| Crystal | Symmetry | Case | Method | Remark | Result | experiment |
|---|---|---|---|---|---|---|
| trigonal BeCdZnTe$_{3}$ | P3m1 | - | PBE | - | formation energy -0.37 eV/atom | - |
| tetragonal ordered In$_{0.75}$Al$_{0.25}$P | P$\bar{4}$m2 | - | PBEsol | - | theoretical energy band gap 1.07 eV | In0.75Al0.25P (alloy, P63mc): band gap = 2.05 eV (nanostructure, 300 K, cathodoluminescence) |
| cubic SrF2 | Fm-3m | -2.4% biaxial strain in the (001) plane | HSE06@PBE | - | theoretical energy band gap 9.15 eV | - |
| tetragonal Hf$_{2}$Au | I4/mmm | (001) plane strained biaxially by +2.4% | PBE+rVV10L | - | theoretical energy band gap 0.00 eV | - |
| Hg2ZnS3 | P3m1 | - | PBEsol | doubtful: the gap is so narrow that the bands may be inverted | directional harmonic mean hole mass ⟨1/m$_{h}$*⟩⁻¹ 0.083 m_e | - |
| L12 ScGa$_{3}$ | Pm$\bar{3}$m | (111) plane strained biaxially by -2.25% | r²SCAN | - | softest optical mode frequency at q = 0 (negative if unstable) 125.1 cm^-1 | - |
| CdTe | - | (001) plane strained biaxially by +1.5% | PBEsol | - | strain energy 1.773 meV/atom; average in-plane normal stress (+ tensile, − compressive) 0.595 GPa | - |
| CuAu-ordered Ga$_{0.5}$Al$_{0.5}$N | - | - | PBE+D3(BJ) | - | theoretical lowest direct band-gap energy E$_{dir}$ 2.892 eV | - |
| Hf2ZrCN2 | P3m1 | - | r²SCAN | - | D(E) averaged from about 0.2 eV below to about 0.2 eV above E$_{F}$ 0.259 states/eV per atom; orientationally averaged unscreened plasma frequency 6.608 eV; in-plane Drude plasma frequency 6.898 eV; c-axis Drude plasma frequency 5.986 eV; mean ρ$_{0}$ × λ over crystal directions 10.09 10⁻¹⁶ Ω m²; ab-plane ρ × λ 9.296 10⁻¹⁶ Ω m² | - |
| Ni3Si | Pm-3m | -0.8% uniaxial strain along [110] | LDA | - | ⟨v$_{F}$⟩ 1.692 10⁵ m/s | - |
| hexagonal K$_{3}$Sb | P6$_{3}$/mmc | - | PBEsol | - | volume 41.9 Å³/atom | volume = 42.02 Å³/atom (diffraction) |
| AuCd-type MoPt | - | (010) plane strained biaxially by +0.75% | PBEsol | - | D(E) averaged from about 0.2 eV below to about 0.2 eV above E$_{F}$ 0.708 states/eV per atom; ⟨v$_{F}$⟩ 3.876 10⁵ m/s; orientationally averaged unscreened plasma frequency 5.141 eV; mean ρ$_{0}$ × λ over crystal directions 9.196 10⁻¹⁶ Ω m²; strain energy 3.326 meV/atom; average in-plane normal stress (+ tensile, − compressive) 4.723 GPa | - |
| hexagonal LiBaAs | P6$_{3}$/mmc | - | PET-OMAD-S (machine-learned potential) | - | bulk modulus K 36 GPa | - |
| orthorhombic TiB | Pnma | - | PBEsol | - | crystallographic density D$_{x}$ 4.683 g/cm^3; mean nearest-neighbour (NN) spacing 2.070 Å; lattice constant a 6.061 Å; cell length b 3.034 Å; lattice constant c 4.526 Å; avg. NN distance at the B site (9 neighbors) 2.243 Å | density = 4.565 g/cm³ (X-ray density), a = 6.14, c = 4.57 Å (polycrystal, Debye-Scherrer X-ray powder diffraction, on the paper's own axes) |
| rhombohedral CaCN$_{2}$ | R$\bar{3}$m | (0001) plane strained biaxially by +0.75% | PET-MAD-S 1.6 (machine-learned potential) | without LO-TO splitting | highest phonon wavenumber at q = 0 (without LO–TO splitting) 1991 cm^-1 | unstrained CaCN2 (R-3m): highest zone-centre phonon = 2031 cm⁻¹ (powder, IR absorption) |
| B2 IrAl | Pm$\bar{3}$m | - | RPBE | doubtful | D(E) averaged from about 0.4 eV below to about 0.4 eV above E$_{F}$ 0.287 states/eV per atom | - |
| zinc-blende BeSe | F-43m | - | PBEsol | without LO-TO splitting | highest phonon wavenumber at q = 0 (without LO–TO splitting) 509 cm^-1 | BeSe (F-43m): highest zone-centre phonon = 501 cm⁻¹ (film, Raman scattering) |
| Ag4BrCl3 | Pm-3m | - | GFN1-xTB (tight binding) | - | G$_{H}$ 8.52 GPa; Hill-averaged Young's modulus 24.38 GPa; E$_{mix}$ (ref. AgCl and AgBr, both Fm$\bar{3}$m) -0.194 meV/atom; Poisson's ratio ν$_{H}$ in the Hill approximation 0.430; polycrystalline P-wave velocity 3.503 km/s; speed of sound (shear waves, polycrystal) 1.226 km/s | - |
| antifluorite K$_{2}$Se | Fm$\bar{3}$m | - | HSE06@PBE | - | theoretical energy band gap 3.02 eV | - |
| hexagonal Li$_{3}$As | P6$_{3}$/mmc | - | PBEsol | - | directional harmonic mean hole mass ⟨1/m$_{h}$*⟩⁻¹ 0.492 m_e; G$_{H}$ 31.60 GPa; Hill-averaged Young's modulus 73.62 GPa; second-order elastic constant C$_{11}$ 92.42 GPa; second-order elastic constant C$_{12}$ 19.71 GPa | - |
| trigonal Ta$_{3}$MoC$_{2}$ | P3m1 | - | r²SCAN | - | volume 13.5 Å³/atom | - |
| Hf2TiN3 | I4/mmm | - | PBEsol | - | second-order elastic constant C$_{33}$ 581.8 GPa; second-order elastic constant C$_{44}$ 130.0 GPa; Poisson's ratio ν$_{H}$ in the Hill approximation 0.247; polycrystalline P-wave velocity 6.708 km/s; speed of sound (shear waves, polycrystal) 3.886 km/s; Θ$_{D}$ (elastic) 581.2 K | - |
| hcp Mg | P63/mmc | +4.5% biaxial strain in the (10-10) plane | PBE | - | theoretical energy band gap 0.00 eV | unstrained Mg (hex, P63/mmc): band gap = 0 eV (a metal, no gap) |
| NbW7 | Im-3m | - | PBEsol | - | electron mean free path (EMFP) at 300 K 22.39 nm | - |
| fluorite-type SrCl$_{2}$ | Fm$\bar{3}$m | external pressure of 4.5 GPa | GW (G0W0 from LDA) | doubtful: the step to a band edge, which was taken from another method's bands, may not hold here | theoretical lowest direct band-gap energy E$_{dir}$ 7.987 eV | SrCl2 (Fm-3m) at ambient pressure: band gap = 7.5 eV |
| tetragonal LaC2 | I4/mmm | -1.2% biaxial strain in the (001) plane | r2SCAN+SOC | - | D(E) averaged from about 0.2 eV below to about 0.2 eV above E$_{F}$ 0.322 states/eV per atom; ⟨v$_{F}$⟩ 7.581 10⁵ m/s; strain energy 3.518 meV/atom; average in-plane normal stress (+ tensile, − compressive) -2.797 GPa | - |
| TaAu | Pm-3m | - | PBE | doubtful: it includes the strain energy of another functional's geometry | enthalpy of mixing ΔH$_{mix}$ with respect to pure Im$\bar{3}$m tantalum and Im$\bar{3}$m gold 177.2 meV/atom | - |
| ZnSe | - | (001) plane strained biaxially by -1.6% | PBEsol | - | volume 22.0 Å³/atom | unstrained ZnSe (F-43m): volume = 22.55 Å³/atom (diffraction) |
| tetragonal ordered CdTe$_{0.5}$Se$_{0.5}$ | P$\bar{4}$m2 | - | PET-OMAD-S (machine-learned potential) | - | bulk modulus K 45 GPa | - |
| antifluorite Li$_{2}$O | - | +2.25% [001]/[110] shear strain | rigid-ion Morse (force field) | without LO-TO splitting | highest phonon wavenumber at q = 0 (without LO–TO splitting) 578 cm^-1 | unstrained Li2O (antifluorite, Fm-3m): highest zone-centre phonon = 520 cm⁻¹ (powder, Raman spectroscopy) |
| hexagonal ordered Mg$_{0.5}$Zn$_{0.5}$O | P$\bar{6}$m2 | -3% biaxial (0001) strain at constant perpendicular cell length | PBE | - | directional harmonic mean hole mass ⟨1/m$_{h}$*⟩⁻¹ 1.014 m_e | - |
| dolomite-type CdMgC2O6 | R-3 | - | PBEsol | - | volume 10.3 Å³/atom | volume = 10.30 Å³/atom (diffraction) |